DFT results

formula & space group & system & theory & remark & result & measured \\
\hline
V2CrC2 & Cmc21, #36 & - & r2SCAN & doubtful & cell parameter along the b axis 9.268 Å & - \\
Hg4BeSTe4 & Cm, #8 & - & r2SCAN & - & cell parameter along the b axis 4.436 Å; calculated density 7.271 g/cm^3; average nearest-neighbour interatomic distance 2.634 Å; average distance from Hg to its 4 nearest neighbors 2.760 Å & - \\
CuC2N3 & Cmcm, #63 & - & r2SCAN+D3(BJ) & - & cell parameter along the b axis 5.817 Å; unit-cell parameter c 15.62 Å & a = 3.563, b = 6.111, c = 15.259 Å (293 K, powder X-ray diffraction, on the paper's own axes) \\
NaHCN2 & Pbcm, #57 & substitutional P on the N site (4-fold site), 6.25% P substitution & PBEsol & doubtful & cell parameter along the b axis 10.48 Å & - \\
PtTeS4 & P-1, #2 & - & rVV10 & doubtful & cell parameter along the b axis 6.660 Å & - \\